Calculated properties

Ga$_3$AlP$_2$SbAs (P1) was studied in r2SCAN meta-GGA, where its cell volume per atom equals 22.9 A^3/atom. ordered Zr$_{0.625}$Ti$_{0.375}$Se (Cm) was studied in PET-MAD-S 1.6 (machine-learned potential), where its cell volume per atom equals 19.6 A^3/atom. AuCu3In (Imma) was studied in r2SCAN meta-GGA, where its cell volume per atom equals 14.6 A^3/atom. Within r²SCAN+rVV10, ScPt$_5$Ge (P4/mmm) is found to have a cell volume per atom of 15.9 A^3/atom. Within DFT-LDA, montroydite (mercury monoxide) (remark: doubtful: it relaxed to a cell whose proportions differ from the given one's by over 8%) is found to have a cell volume per atom of 13.8 A^3/atom. Experiment gives it a volume of 16.07 Å³/atom (diffraction). Hf$_2$Ge (I4/mcm) was studied in MACE-MPA-0 (machine-learned potential), where its cell volume per atom equals 19.4 A^3/atom. Within rVV10, HfZrSe3Te (C2/m) is found to have a cell volume per atom of 27.7 A^3/atom. Fe2Co2Ni (I4mm) was studied in r2SCAN meta-GGA, where its cell volume per atom equals 11.2 A^3/atom. Within DFT-LDA, ordered Ge$_{0.75}$Si$_{0.25}$ (Pmm2) is found to have a cell volume per atom of 21.2 A^3/atom. Within DFT (PBEsol), hafnium(IV) sulfide (Fd-3m) is found to have a cell volume per atom of 22.2 A^3/atom. CuSbSe (Pnma) was studied in r²SCAN+D3(BJ), where its cell volume per atom equals 24.3 A^3/atom. Within r2SCAN meta-GGA, CoNi$_5$Cu$_{10}$ (Cmmm) is found to have a cell volume per atom of 11.1 A^3/atom. La$_4$InGa$_2$ (R-3m) was studied in r²SCAN+SOC, where its cell volume per atom equals 30.5 A^3/atom. Cs$_2$AgCuBrCl$_5$ (Fmm2) was studied in DFT (PBEsol), where its cell volume per atom equals 26.9 A^3/atom. Within r2SCAN meta-GGA, K3Rb5Pd4S4Se4 (P1) is found to have a cell volume per atom of 27.2 A^3/atom. SrPbCuO3 (C2/c) was studied in DFT (PBEsol), where its cell volume per atom equals 14.5 A^3/atom.